{"formula": "Cd2Hg2S3Se", "sg": "P3m1", "xc": "PBE0", "calculated smallest direct gap [eV]": 1.407}
{"formula": "Bi2S3", "case": "sheet, on the lattice of Bi2Se3", "xc": "HSEsol", "calculated smallest direct gap [eV]": 1.902}
{"formula": "SnSe", "sg": "P63mc", "expt.": "SnSe (orthorhombic (GeS-type, Pnma)): smallest direct gap 1.07 eV (single crystal, 20 K, photoreflectance)", "xc": "GW (G₀W₀@PBE)", "calculated smallest direct gap [eV]": 0.886}
{"formula": "Mg2ZnO3", "sg": "I4/mmm", "xc": "LAK", "calculated smallest direct gap [eV]": 4.463}